Calculated properties

diamond cubic silicon(110) surface, 9.7 Å film, hydrogen-capped by HSE06 hybrid DFT -> computed Eg 1.74 eV; vs observed: bulk Si (adamantine, Fd-3m): band gap 1.12 eV (300 K)
ScSnGeSbSe3S2 (space group P3m1) by DFT-LDA -> computed Eg 0.66 eV
Mo-Pt compound MoPt, thin film exposing the (100) face, about 9 Å thick ({0001} on the underlying hexagonal axes) by DFT (PBEsol) -> computed Eg 0.00 eV
In4Al4AsP3Bi4 (space group Imm2, No. 44) by DFT (PBEsol) -> computed Eg 0.00 eV
In2AlAsSb2(11-20) surface (space group P3m1, No. 156), 9.0 Å film by DFT (PBE) -> computed Eg 0.93 eV
Cu-Zn compound Cu2Zn (space group I4/mmm, No. 139), (100) surface, 3.9 Å film by WC -> computed Eg 0.00 eV
SiGe3(11-20) surface (space group P3m1, No. 156), 4.0 Å film, hydrogen-capped by r2SCAN meta-GGA -> computed Eg 2.91 eV
chalcopyrite copper gallium selenide(110) surface, 8.0 Å film by HSE06+D3(BJ) -> computed Eg 1.99 eV; vs observed: bulk CuGaSe2 (I-42d): band gap 1.68 eV (bulk)
Co-Pd-Ni compound CoPdNi (space group I4mm, No. 107), (110) surface, 9.2 Å film by DFT (PBE) -> computed Eg 0.00 eV
indium aluminum nitride (InAlN2) (space group I-42d, No. 122) by PW91 -> computed Eg 1.44 eV; vs observed: Al0.5In0.5N (alloy, wurtzite, P63mc): optical gap 2.56 eV (film, sputtered on sapphire, degenerate n-type 10^20-10^21 cm-3, Burstein-Moss shifted)
sodium strontium arsenide (NaSrAs) (space group P-62m, No. 189), (10-10) surface, 13.5 Å film by PBE0@PBE -> computed Eg 1.69 eV
KCaCO3F, thin film exposing the (11-20) face, about 8 Å thick, with S for the outermost O by DFT (PBE) -> computed Eg 3.29 eV
B2 nickel monoaluminide(110) surface (space group Pm-3m, No. 221), 4.1 Å film by DFT-LDA -> computed Eg 0.00 eV; vs observed: bulk NiAl (CsCl structure, Pm-3m): band gap 0 eV (metallic, no gap)
orthorhombic magnesium silicon nitride by HSE06+D3(BJ) -> computed Eg 5.38 eV; vs observed: band gap 5.6 eV (wurtzite-type superstructure, orthorhombic, powder, X-ray absorption and emission spectroscopy)
SbTe(10-10) surface (space group P-3m1, No. 164), 8.7 Å film by DFT (PBEsol) -> computed Eg 0.00 eV
In9Ga3Se6TeS5 (space group P31m, No. 157) by HSE06@PBE -> computed Eg 1.26 eV
trigonal tellurium(0001) surface (space group P3_121, No. 152), 15.9 Å film by HSE06 hybrid DFT -> computed Eg 0.00 eV; vs observed: bulk Te (P3221): band gap 0.33 eV
AlGa5P6 (space group P31m) by HSE06+D3(BJ) -> computed Eg 2.21 eV
potassium yttrium tetrafluoride (KYF4), thin film exposing the (11-20) face, about 8 Å thick (on the ordered crystal's own axes) by HSE06@PBE -> computed Eg 8.45 eV
AlBN2(010) surface (space group Pmc2_1, No. 26), 10.1 Å film by HSE06 hybrid DFT -> computed Eg 3.32 eV
rocksalt zinc(II) oxide (space group Fm-3m, No. 225) by DFT (PBEsol) -> computed Eg 0.88 eV; vs observed: ZnO (adamantine, P63mc): band gap 3.3 eV (300 K)
strontium titanium tin oxide (Sr2TiSnO6) (space group P4/mmm, No. 123) by rSCAN -> computed Eg 3.12 eV
InGaPAs (space group Cm), (010) surface, 6.1 Å film by HSE06@PBE -> computed Eg 0.97 eV
CdZnS2 (space group R3m) by HSE03 -> computed Eg 2.17 eV
Al4PAs2Sb, thin film exposing the (11-20) face, about 8 Å thick (on the ordered crystal's own axes), with Bi for the outermost Sb by PBE+D4 -> computed Eg 0.93 eV
Zr2SiGe (space group P21/m) by PW91 -> computed Eg 0.00 eV
TaAsP(010) surface (space group C2/m, No. 12), 6.7 Å film by DFT (PBEsol) -> computed Eg 0.00 eV
Ag-Pd-Sn compound Ag2PdSn (space group Pmmn, No. 59), (100) surface, 9.3 Å film by DFT-LDA -> computed Eg 0.00 eV
Al5P2As3(100) surface (space group I-4m2, No. 119), 5.9 Å film by HSE06 hybrid DFT -> computed Eg 1.00 eV
face-centered cubic metallic lead by LAK -> computed Eg 0.00 eV; vs observed: band gap 0 eV (a metal, no gap)
PtNiGeSi, thin film exposing the (110) face, about 7 Å thick ({110} on the underlying tetragonal axes) by DFT (PBE) -> computed Eg 0.00 eV
3R-MoS2 (space group R3m), sheet, 4 layers by HSE06@PBE -> computed Eg 1.39 eV